Calculations on Sc2GeSb2Se7 in P-3m1 (+0.75% (0001) biaxial strain) with rev-vdW-DF2 yield an energy relative to the unstrained structure of 0.823 meV atom⁻¹ and an average in-plane stress (tensile positive) of 0.723 GPa.
Calculations on Pb2BiTaO6 in Amm2 with PBEsol yield a heat of formation of -1.7 eV/atom.
With SevenNet-l3i5+D3(BJ) (machine-learned potential), we obtain for In3GaAl2Sb6 in Cm a bulk modulus B0 of 44 GPa.
In the lab, Ag (Fm-3m) shows a plasma energy of 9.2 eV (optical constants) and a plasma energy of 9.2 eV (Drude fit with constant interband permittivity). Calculations on 4H-silver (initially P63/mmc) with PBE yield an electronic density of states near the Fermi level (within about 0.2 eV) of 0.278 states/eV per atom, an orientationally averaged unscreened plasma frequency of 8.825 eV, a free-carrier plasma energy in the ab plane of 8.834 eV, a c-axis Drude plasma frequency of 8.807 eV, an orientation-averaged ρλ product of 8.796 10⁻¹⁶ Ω m² and an ab-plane ρ × λ of 8.638 10⁻¹⁶ Ω m².
Calculations on WVO4 in P2/c with PBEsol yield an average volume per atom of 11 A^3/atom.
Calculations on TiMoSi4 in Amm2 with SCAN yield a computed energy band gap of 0.0 eV.
With PET-OMAD-S (machine-learned potential), we obtain for Au2Nb3S6Te in P-62m an average volume per atom of 19 A^3/atom.
With PBEsol, we obtain for Y2InGaO6 in R3 a computed energy band gap of 2.8 eV.
In experiments on unstrained MgTe (β, wurtzite, P63mc), the static permittivity is 6.1. Calculations on wurtzite magnesium telluride (-1.5% (0001) biaxial strain) with PBEsol yield a static εr of 8.
Calculations on Sc3CoC4 in Immm with r2SCAN yield an electronic density of states near the Fermi level (within about 0.2 eV) of 0.340 states/eV per atom.
With MACE-MPA-0+D3(BJ) (machine-learned potential), we obtain for MgSnN2 (magnesium tin nitride) in P3m1 (-3% (0001) biaxial strain) an energy relative to the unstrained structure of 21.27 meV atom⁻¹ and an average in-plane stress (tensile positive) of -8.423 GPa.
With PBEsol, we obtain for GaTaC2 in P6_3mc (keeping the GaVC2 lattice) (remark: doubtful: the gap is so narrow that the bands may be inverted) a mh* (harmonic average over directions) of 0.846 mₑ.
Calculations on TiTaGe2 in Pmm2 with WC yield an electronic density of states near the Fermi level (within about 0.2 eV) of 0.472 states/eV per atom and a Fermi-surface average of vF of 5.797 10⁵ m/s.
With PBEsol, we obtain for LuYAl2O6 in Imm2 an electron effective mass of 0.78 mₑ.
Calculations on TaRuCN in P-6 with SCAN (remark: doubtful: it includes the strain energy of another functional's geometry) yield a heat of formation of 0.1 eV/atom.
With PBE, we obtain for ReRh in P4/mmm ([110] axis strained uniaxially by -1%) a lattice parameter a of 2.688 angstrom, a c lattice constant of 3.967 angstrom, a calculated density of 16.76 g/cc, an average nearest-neighbor distance of 2.688 angstrom, a shortest Re–neighbor distance in the first coordination shell of 2.688 angstrom and a distance from rhenium to the furthest atom in its first coordination sphere of 2.757 angstrom.
Calculations on SnGeSeTe in Pmc21 (+1% biaxial strain in the (100) plane) with r2SCAN+rVV10 yield a mh* (harmonic average over directions) of 0.319 mₑ, an energy relative to the unstrained structure of 0.592 meV atom⁻¹ and an average in-plane stress (tensile positive) of 0.417 GPa.
Calculations on BaMoS4 in I4_1/a ([001] axis strained uniaxially by -3%) with PBEsol (remark: doubtful: the result may have an error that comes from the set-up or the analysis) yield an electron effective mass of 1.15 mₑ.
Calculations on an atomically thin sheet of As2Te3 (arsenic telluride) with HSE06@PBE yield a computed energy band gap of 1.0 eV.
Calculations on Ga4Al4As7Sb in Pm ([001] axis strained uniaxially by -1%) with GFN1-xTB (tight binding) yield an energy relative to the unstrained structure of 0.576 meV atom⁻¹ and a uniaxial stress (tension positive) of -0.751 GPa.
With MACE-MPA-0+D3(BJ) (machine-learned potential), we obtain for SrLaZnNbO6 in F-43m a heat of formation of -2.8 eV/atom.
As measured, Al2S3 (P61) has a band gap of 4.1 eV. Calculations on Al2S3 (aluminum sulfide) in R-3c with PBEsol yield a computed smallest direct gap of 2.679 eV.
Calculations on Sr2TiSnO6 in I4/m ([110] axis strained uniaxially by +2%) with PBE yield a c lattice constant of 8.070 angstrom, a calculated density of 5.542 g/cc, an average nearest-neighbor distance of 2.120 angstrom, a shortest Sr–neighbor distance in the first coordination shell of 2.635 angstrom, a distance from strontium to the furthest atom in its first coordination sphere of 3.113 angstrom and an average transverse strain of -0.454 %.
With r2SCAN, we obtain for TiCu in P-6m2 (-1.6% (0001) biaxial strain) an electronic density of states near the Fermi level (within about 0.2 eV) of 0.948 states/eV per atom and a Fermi-surface average of vF of 3.324 10⁵ m/s.
With PET-OMat-S (machine-learned potential), we obtain for Nb2B in P-3m1 an average volume per atom of 15 A^3/atom.
Calculations on CoCu2Al3 in P4/mmm with PBE yield an electronic density of states near the Fermi level (within about 0.2 eV) of 0.319 states/eV per atom, a spin polarization near EF of -15.09 % and a largest atomic spin magnetic moment of 0.501 μ_B.
Calculations on Pd6GeSi2 in P-62m ([11-20] axis strained uniaxially by +1.5%) with SevenNet-0 (machine-learned potential) (remark: doubtful: it relaxed to a cell whose proportions differ from the given one's by over 8%) yield an average volume per atom of 15 A^3/atom.
Calculations on an atomically thin sheet of GaSbSe2Te (biaxial strain ε∥ = +3%) with rSCAN yield an energy relative to the unstrained structure of 14.60 meV atom⁻¹ and a mean normal membrane stress (tension positive) of 2.675 N/m.
With MACE-MPA-0 (machine-learned potential), we obtain for ordered Sn0.4Si0.6C in R3m (+2% (10-10) biaxial strain) an average volume per atom of 13 A^3/atom.
In experiments on unstrained Li2AuGe (F-43m), the volume is 14.68 Å³/atom (diffraction). With PET-OMAD-S (machine-learned potential), we obtain for Li2AuGe in F-43m ([001] axis strained uniaxially by +0.8%) an average volume per atom of 14 A^3/atom.
With PBEsol, we obtain for Sr2HfTiO6 in Amm2 (-2.4% (001) biaxial strain) a lattice parameter a of 7.730 angstrom, a lattice parameter b of 5.559 angstrom, a c lattice constant of 5.851 angstrom, a calculated density of 6.573 g/cc, an average nearest-neighbor distance of 2.053 angstrom and a shortest O–neighbor distance in the first coordination shell of 1.845 angstrom.
Calculations on ordered Sn0.5Si0.5C in P3m1 (P3m1 ordering, 38% unlike pairs) with PBEsol yield a heat of formation of 0.4 eV/atom.